Crystal & Space group & Case & Theory & Remark & Calculated band gap [eV] & experiment \\
\hline
AsGePSnZn & P1 & - & HISS & - & 0.58 & - \\
Na4SiGeO6 & Cm & 2 + 2 superlattice & DD-RSH-CAM & doubtful: differences from other cells or methods may come from unequal k-meshes, smearings or other settings & 7.96 & - \\
SSb$_{2}$Se$_{2}$ & - & isolated sheet, two layers, parallel, Se over Se & optB88-vdW & - & 0.48 & - \\
AsCsCu$_{3}$KPRb & R3m & 2 + 2 superlattice & PBEsol & - & 1.30 & - \\
tetragonal lanthanum vanadate & - & - & LAK & - & 3.50 & LaVO4 (monoclinic monazite, P21/c): band gap = 3.5 eV (powder) \\
calcium chloride & P4$_{2}$/mnm & - & GW (G₀W₀@LDA) & - & 8.30 & CaCl2 (Pnnm): band gap = 10.5 eV (single crystal, XPS and quantum yield) \\
CNRb & R3m & - & PBEsol+D3 & - & 4.53 & - \\
rock-salt YN & Fm-3m & - & GW (G₀W₀@HSE06) & - & 1.17 & band gap = 1.5 eV \\
AlBGa$_{2}$P$_{3}$Sb & P3m1 & 1 + 1 superlattice & HSE06 & - & 0.00 & - \\
ordered Sc$_{0.5}$In$_{0.5}$N & P-4m2 & 1 + 1 superlattice & HSE06 & - & 2.31 & - \\
Ir2Sn2SeS & P-1 & 4 + 4 superlattice & HSE06 & - & 1.08 & - \\
KO$_{2}$Sc & P6$_{3}$/mmc & - & LDA (VWN) & - & 3.62 & - \\
AuNiPt$_{8}$Ru$_{2}$ & Pmm2 & 1 + 1 superlattice & PBEsol+DMFT & - & 0.00 & - \\
ruthenium dioxide & Pa-3 & - & PBEsol & - & 0.00 & RuO2 (P42/mnm): band gap = 0 eV (a metal, no gap) \\
ordered Os$_{4}$Al$_{0.5}$Ga$_{0.5}$ & P4/m & 1 + 1 superlattice & optPBE-vdW & - & 0.00 & - \\
AuLiS & Cmcm & - & M05 & - & 2.91 & - \\